## trigonal W₂SeTe₃ in P3m1, neutral W vacancy (next to 3 Se and 3 Te), simulation box of 24 atoms
PBE0 results
total magnetic moment per cell: 0.000 Bohr magnetons
largest atomic spin magnetic moment: 0.000 Bohr magnetons

## monoclinic TaVO₅ in P2₁/m
PBE results
formation energy: -2.54 eV atom⁻¹

## trigonal CdHgSe₂ in P3m1, (112̄0) face, 8.7 Å thick film
PBEsol results
ionisation energy: 5.60 eV

## B1 InN
PET-MAD-S 1.6 (machine-learned potential) results
K0: 186 GPa
observed: bulk modulus = 170 GPa

## monoclinic MoSn₂S₆ in C2/m
rev-vdW-DF2 results
formation energy: -0.51 eV atom⁻¹

## tetragonal NaGaTe₂ in I4/mcm
PBEsol results
formation energy: -0.56 eV atom⁻¹

## H2CdO2 in P-3m1
HSE06@PBE results
calculated band gap: 3.21 eV
observed: H2CdO2 (P-3m1): band gap = 4.45 eV (nanostructure, 40 nm, optical absorption)

## Fe2P-type BaCl₂, (101̄0) face, 20.8 Å thick film
PBEsol results
conduction band minimum below the vacuum level: 2.35 eV